DFT results

Calculations on 6H-perovskite Ba₃ZnSb₂O₉ with PBE yield an optical permittivity ε_opt of 4.37.
Calculations on EuCdGeS₄ [Ama2, no. 40] with r2SCAN yield a cell volume per atom of 24 Å^3/atom.
Calculations on Ba₃GeS₅ [Pnma, no. 62] with PBEsol yield a theoretical smallest valence-to-conduction band separation at the same k-point of 2.14 eV. In experiments on it, the band gap is 3.0 eV (orthorhombic, single crystal).
With BEEF-vdW, we obtain for full-Heusler Co₂FeSi an a of 5.649 angstrom. Experiment gives it a = 5.64 Å (L2_1 Heusler, powder X-ray diffraction).
Calculations on dinickel silicide [Pnma, no. 62] with revPBE+D3 yield an elastic stiffness c33 of 378 GPa, an elastic stiffness c44 of 73.2 GPa and an elastic stiffness c66 of 84.4 GPa.
With revTPSS, we obtain for B1 rubidium chloride a sound velocity, longitudinal of 2.99 km s⁻¹, a transverse sound velocity of 1.68 km s⁻¹ and a T_Debye of 163 K. Experiment gives RbCl (Fm-3m) a longitudinal speed of sound of 3.068 km/s (rock salt, 300 K, Hill average of single-crystal elastic constants, resonance), a transverse speed of sound of 1.62 km/s (B1, polycrystal) and a Debye temperature of 157 K (NaCl type, diffraction, from X-ray Debye-Waller factors).
Calculations on iron(II) bromide [P-3m1, no. 164] (on the r2SCAN+U+rVV10 structure) with r²SCAN+U+rVV10 with independent particles and G0W0's gap, where absorption reaches 1 per μm yield a theoretical optical energy gap of 2.06 eV.
Calculations on L10 iron platinum [P4/mmm, no. 123] with rev-vdW-DF2 yield a cell volume per atom of 14 Å^3/atom. As measured, it has a volume of 13.70 Å³/atom (diffraction).
Calculations on Ag₂GeS₃ [Cmc2₁, no. 36] (on the r2SCAN structure) with LC-ωPBE yield a theoretical smallest valence-to-conduction band separation at the same k-point of 6.63 eV. Measurements on it find a smallest direct gap of 2.13 eV (powder, UV-vis diffuse reflectance).
With LAK, we obtain for calcium hydroxide [P-3m1, no. 164] a theoretical energy gap of 4.8 eV.
Calculations on Tl₂TeI₆ [P2₁/c, no. 14] with SCAN yield an a of 7.846 angstrom, a length of lattice vector b of 8.446 angstrom, a lattice constant c of 13.672 angstrom and a lattice angle β of 124.35 degrees. When it is measured, a = 7.765, b = 8.174, c = 13.756 Å (X-ray powder diffraction, on the paper's own axes).
With r²SCAN+rVV10, we obtain for chromium monosilicide [P2₁3, no. 198] a cell volume per atom of 12 Å^3/atom. When it is measured, the volume is 12.33 Å³/atom (diffraction).
With PBE0, we obtain for zircon-type dysprosium vanadate an a of 7.125 angstrom and a lattice constant c of 6.254 angstrom. Measurements on DyVO4 (I41/amd) find a = 7.09, c = 6.27 Å (ZrSiO4 type).
Calculations on LaIn₃ [Pm-3m, no. 221] with revTPSS yield a cell volume per atom of 26 Å^3/atom.
Calculations on cristobalite-type boron phosphate (on the r2SCAN structure) with r²SCAN with independent particles and G0W0's gap, where absorption reaches 1 per μm (remark: by direct transitions alone, 0.94 eV above the indirect gap) yield a theoretical optical energy gap of 12.19 eV.
Calculations on Ni₂MnGa [Fm-3m, no. 225] with r2SCAN yield a cohesive energy of 4.22 eV/atom.
Calculations on lithium aluminate [P4₁2₁2, no. 92] with rVV10 yield a formation energy per atom of -2.9 eV/atom. As measured, it has a formation enthalpy of -1190 kJ/mol (298 K, Kubaschewski's thermochemical tables).
Calculations on yttrium gallium garnet [Ia-3d, no. 230] with optB86b-vdW yield a K_0 of 165 GPa. Experiment gives Y3Ga5O12 (Ia-3d) a bulk modulus of 175 GPa (garnet, single crystal, from measured elastic constants, Brillouin scattering).
With DD-r²SCANH, we obtain for chalcopyrite magnesium silicon phosphide [I-42d, no. 122] (on the r2SCAN structure) a theoretical smallest valence-to-conduction band separation at the same k-point of 2.24 eV. When MgSiP2 (I-42d) is measured, the band gap is 2.34 eV (chalcopyrite, UV-vis-NIR transmittance).
Calculations on thallium vanadium sulfide [I-43m, no. 217] with r2SCAN yield a formation energy per atom of -0.7 eV/atom.
With optB88-vdW, we obtain for rock-salt zirconium carbide [Fm-3m, no. 225] an elastic stiffness c33 of 468 GPa, an elastic stiffness c44 of 153 GPa and an elastic stiffness c66 of 153 GPa. Measurements on ZrC (Fm-3m) find a C44 of 160 GPa (rock salt (B1)).
Calculations on Ni₄B₃ [Pnma, no. 62] with HSE06 yield a formation energy per atom of -0.2 eV/atom. As measured, it has a formation enthalpy of -0.2652 eV/atom (orthorhombic, 298 K).
Calculations on EuIrGe₃ [I4mm, no. 107] with r²SCAN0 yield a formation energy per atom of -0.6 eV/atom.
Calculations on ferroelectric lithium niobate [R3c, no. 161] with PBEsol yield a total (electronic + ionic) dielectric constant of 39. Measurements on it find a static permittivity of 28 (single crystal, along polar axis).